Computed values

CaPdSiN [P4/nmm] was studied in LDA, where its formation energy from the elements equals -1.17 eV atom⁻¹.

Within r2SCAN+rVV10, orthorhombic Tl2O2ClBr [Pmm2] is found to have a calculated electronic band gap of 1.02 eV.

Within mBEEF, Zr3In [P63/mmc] is found to have a cell volume per atom of 22.1 A^3/atom. When Zr3In (Pm-3m) is measured, the volume is 22.18 Å³/atom (diffraction).

rhombohedral barium tin telluride BaSnTe2 [R-3m] was studied in HSE06, where its cell volume per atom equals 38.0 A^3/atom.

Within PBEsol, tetragonal Sr4Sb2O [I4mm] (remark: without LO-TO splitting) is found to have a highest phonon wavenumber at q = 0 (without LO–TO splitting) of 293 1/cm.

CaFeRuGe2 [I-4m2] was studied in r2SCAN+rVV10, where its cell volume per atom equals 17.2 A^3/atom.

cuprite (Cu2O) was studied in HSE06, where its cell volume per atom equals 13.1 A^3/atom. Experimentally, it has a volume of 12.96 Å³/atom (diffraction).

Within r2SCAN, CaWO4 [I41/a] (at 6 GPa) is found to have a calculated minimum vertical band gap of 4.569 eV.

orthorhombic intermetallic ScGa2 [Cmcm] was studied in HSE06, where its softest optical mode frequency at q = 0 (negative if unstable) equals 41.55 1/cm.

monoclinic AlB2N3 [Cm] (5 GPa) was studied in r2SCAN+rVV10 (remark: without LO-TO splitting), where its highest phonon wavenumber at q = 0 (without LO–TO splitting) equals 1339 1/cm.

Within LDA, triclinic PbB2ZrS5O [P1] is found to have an average electron effective mass of 0.46 mₑ.

orthorhombic barium magnesium platinum oxide BaMgPt2O6 [Amm2] was studied in DD-r2SCANH, where its calculated electronic band gap equals 2.34 eV.

triclinic calcium cadmium aluminum selenide CaCd2Al2Se6 [P1] was studied in r2SCAN+D3(BJ), where its directional harmonic mean hole mass ⟨1/mh*⟩⁻¹ equals 1.270 mₑ.

Within r2SCAN, YPd [Cmcm] is found to have a λ of 0.290 and an electron mean free path (EMFP) at 300 K of 8.623 nm.

Within LDA, rhombohedral rubidium gold chloride Rb2AuCl [R-3m] is found to have a formation energy from the elements of -1.09 eV atom⁻¹.

trigonal magnesium zinc oxide Mg5ZnO6 [P-3m1] (+0.75% (0001) biaxial strain) was studied in r2SCAN, where its cell volume per atom equals 9.4 A^3/atom.